Simulation summary

[PBE+D3(BJ)] hexagonal VMoS2Se2 (P-6m2): a-axis length = 3.207 angstrom, lattice parameter c = 12.26 angstrom, ρ_calc = 5.613 g cm⁻³, avg. NN distance rNN = 2.436 angstrom, shortest center-to-vertex distance in the V coordination polyhedron = 2.461 angstrom, d_max from V to its first coordination shell = 2.461 angstrom
[GGA-PBEsol] rhombohedral AlGaSc2S6 (R3): calculated min. direct gap = 1.869 eV
[GGA-PBE] orthorhombic Pt4GeSi3 (Pmc21), under uniaxial strain of +1% in the [010] direction (remark: doubtful: the average over energy may be far from the value at the Fermi level itself, and can even change the other way): DOS near EF (about ±0.4 eV) = 0.269 states/eV per atom
[PBE+D3(BJ)] hexagonal Mo3WS8 (P-6m2), biaxially strained by +2% in the (0001) plane: CBM effective mass = 0.62 mₑ
[GGA-PBE] AuCuO4Br2, sheet: orientationally averaged effective hole mass (harmonic average) = 0.840 mₑ
[GFN1-xTB (tight binding)] orthorhombic Al3Ga3P5As (Pmm2), under uniaxial strain of +0.5% in the [100] direction: strain energy Es = 0.144 meV per atom, uniaxial tensile stress (negative in compression) = 0.443 GPa
[GGA-PBE] Ge3Si3N8 (C2), -0.5% uniaxial strain along [100] (remark: doubtful): orientationally averaged effective hole mass (harmonic average) = 1.415 mₑ
[GGA-PBE] YAlO3 (R-3c): formation enthalpy = -3.3 eV/atom [observed: YAlO3 (perovskite, Pnma): formation enthalpy -1813.4 kJ/mol (298 K)]
[GGA-PBE] tetragonal Ga4P2AsSb (P-42m): C33 = 101.6 GPa, C44 = 49.66 GPa, Poisson's ratio νH in the Hill approximation = 0.232, empirical Vickers hardness estimate = 6.153 GPa, speed of sound (longitudinal, polycrystalline) = 4.980 km s⁻¹, transverse wave speed cT in a polycrystalline solid = 2.941 km s⁻¹
[HSE06@PBE] SnGeSb4S8 (P1): calculated band-gap energy = 1.8 eV
[rVV10] TiZnTe4 (P2/m): ⟨dNN⟩ (Zn site, 6-fold coordination) = 2.905 angstrom
[optB88-vdW] trigonal SnGeSi (P3m1), under uniaxial strain of +1.2% in the [0001] direction: mean atomic volume = 27 Å³/atom
[rev-vdW-DF2] orthorhombic Mo3TaS8 (Imm2), biaxially strained by -0.75% in the (010) plane: mean atomic volume = 18 Å³/atom
[MACE-MPA-0 (machine-learned potential)] triclinic Ge2SnSiO8 (P1), -2.25% biaxial strain in (001), no Poisson relaxation: strain energy Es = 3.596 meV per atom, direction-averaged in-plane stress σip (positive for tension) = -1.433 GPa
[rev-vdW-DF2] rhombohedral SnSb2Se2Te2 (R3m), +3% [1-100] uniaxial strain, lateral dimensions fixed: strain energy Es = 6.087 meV per atom, uniaxial tensile stress (negative in compression) = 2.143 GPa
[PET-OMat-S (machine-learned potential)] rhombohedral Zr2Hf2N3 (R3m): lowest q = 0 optical phonon frequency ν_opt (minus sign if imaginary) = 64.99 1/cm
[PW91] B3 aluminium antimonide: formation enthalpy = -0.2 eV/atom [observed: formation enthalpy -50.2 kJ/mol (cubic, 298 K)]
[r2SCAN+D3(BJ)-ATM] orthorhombic Zn2CdMg2O5 (Imm2): calculated band-gap energy = 1.3 eV
[GGA-PBE] α-iron(II) sulphate, under uniaxial strain of +2.4% in the [100] direction: a-axis length = 5.437 angstrom, lattice parameter b = 8.090 angstrom, ρ_calc = 3.484 g cm⁻³, avg. NN distance rNN = 1.582 angstrom, shortest center-to-vertex distance in the O coordination polyhedron = 1.485 angstrom, d_max from O to its first coordination shell = 1.513 angstrom [observed: unstrained FeSO4 (α, CrVO4 type, Cmcm): density 3.65 g/cm³ (powder, X-ray density)]
[GGA-PBEsol] tetragonal NiCoFe6 (P4/mmm) (remark: doubtful): DOS near EF (about ±0.2 eV) = 0.849 states/eV per atom
[PBE+U] tetragonal RuCo2Sr5O10 (I4/mmm): net spin moment = 0.1 μB per atom
[GGA-PBE] monoclinic Al5Zn2 (C2/m): calculated band-gap energy = 0.0 eV
[r²SCAN] tetragonal Sn2Ni2La (I4/mmm): formation enthalpy = -0.5 eV/atom
[rigid-ion Morse (force field)] α-quartz GeO2 (P3221), -0.75% uniaxial strain along [1-100]: strain energy Es = 0.123 meV per atom, uniaxial tensile stress (negative in compression) = -0.345 GPa
[GGA-PBEsol] rhombohedral barium dicarbide (R-3m): mean atomic volume = 18 Å³/atom
[GGA-PBEsol] monoclinic Ga3AlN2Sb2 (Cm), pressurized to 1.5 GPa: d_max from Al to its first coordination shell = 1.925 angstrom, volume strain εV = -3.701 %
[r2SCAN+D3(BJ)] monoclinic V2W2S5Te3 (Cm), biaxially strained by -2.4% in the (100) plane: strain energy Es = 15.89 meV per atom, direction-averaged in-plane stress σip (positive for tension) = -4.924 GPa
[GGA-PBE] hexagonal gallium monoarsenide (P63/mmc): ρ_calc = 6.066 g cm⁻³, avg. NN distance rNN = 2.707 angstrom, a-axis length = 3.761 angstrom, lattice parameter c = 6.467 angstrom, smallest separation between any gallium atom and another atom = 2.707 angstrom [observed: GaAs (cubic, F-43m): density 5307 kg/m³ (single crystal)]
[vdW-DF-cx] RuCu2Al6 (I4/mmm), at 4.5 GPa: mean atomic volume = 16 Å³/atom
[rigid-ion Morse (force field)] orthorhombic magnesium metasilicate (Imm2) (remark: without LO-TO splitting): highest optical phonon frequency at Γ = 954 1/cm [observed: MgSiO3 (R-3): highest zone-centre phonon 802 cm⁻¹ (powder, 293 K, Raman spectroscopy)]
[GGA-PBE] Hf3Ti2Ge3 (P63/mcm) (remark: doubtful: it includes the strain energy of another functional's geometry): formation enthalpy = -0.7 eV/atom
[MS2] tetragonal Al2CuNi (P4/mmm), +4.5% biaxial strain in (001), no Poisson relaxation: DOS near EF (about ±0.2 eV) = 0.272 states/eV per atom, mean Fermi velocity ⟨vF⟩ = 8.610 10⁵ m/s